Computed values

[rev-vdW-DF2] Ti2Si4C5 in R-3m, rhombohedral (remark: doubtful: it includes the strain energy of another functional's geometry): formation energy from the elements = -0.25 eV per atom
[SevenNet-l3i5 (machine-learned potential)] Sc3AlO6 in R3, rhombohedral: mean atomic volume = 11.1 Å3/atom
[PET-OMat-S (machine-learned potential)] Sc7GaN8 in P2/m, monoclinic: mean atomic volume = 11.3 Å3/atom
[DFT (PBE)] V3Pd10Tl9 in C2/m, monoclinic: mean atomic volume = 19.2 Å3/atom
[LAK] Sr2NbZrO6 in P4/mmm, tetragonal, external pressure of 15 GPa: density of states within about 0.2 eV of the Fermi energy = 0.202 states/eV per atom
[vdW-DF-cx] Zr10AlIn6Sn in P-31m, trigonal: mean atomic volume = 21.8 Å3/atom
[optB88-vdW] Ti6C5N in C2/m (remark: doubtful: it includes the strain energy of another functional's geometry): formation energy from the elements = -1.17 eV per atom
[DFT-LDA] SrPbHf2O6 in Pmm2, +3% biaxial strain in the (001) plane: computed Eg^dir = 2.886 eV
[DFT (PBEsol)] Mg2HgIn2Ga in Pm, monoclinic, at the lattice parameters of Mg2HgIn2Pb: average nearest-neighbour interatomic distance = 2.968 angstrom, mean distance between the gallium site and the 12 closest atoms = 3.299 angstrom
[r2SCAN meta-GGA] Ti3V2N5 in Immm, orthorhombic: mean atomic volume = 9.2 Å3/atom
[SevenNet-l3i5 (machine-learned potential)] Pd3Ge in Pm-3m, cubic: mean atomic volume = 15.3 Å3/atom
[DFT (PBE)] A-type Sc2O3, ε_[11-20] = +3.6%, uniaxial: computed energy gap = 3.49 eV; vs observed: unstrained Sc2O3 (cubic, Ia-3): band gap = 6.0 eV
[r2SCAN meta-GGA] AlB2-type HfB2 in P6/mmm, hexagonal, ε_[0001] = +1.6%, uniaxial: average transverse strain = -0.290 %
[GFN1-xTB (tight binding)] GaAs: Voigt–Reuss–Hill shear modulus = 29.58 GPa, VRH Young's modulus = 75.45 GPa, elastic stiffness constant C11 = 83.74 GPa, elastic stiffness constant C12 = 42.12 GPa, elastic stiffness constant C44 = 37.45 GPa, isotropic Poisson ratio (VRH) = 0.275; vs observed: shear modulus = 46.6 GPa, Young's modulus = 118 GPa, C11 = 118.77 GPa (β-ZnS type, single crystal, 298 K), C12 = 53.4 GPa (cubic, 298 K), C44 = 59.9 GPa (zincblende, 300 K), Poisson's ratio = 0.24
[vdW-DF-C09] CoSe in P63/mmc, at 8 GPa (remark: without LO-TO splitting): top zone-centre optical mode = 254 cm⁻¹
[DFT (PBEsol)] anti-Ruddlesden-Popper Ba4Sb2O in I4/mmm, tetragonal: compression modulus = 39 GPa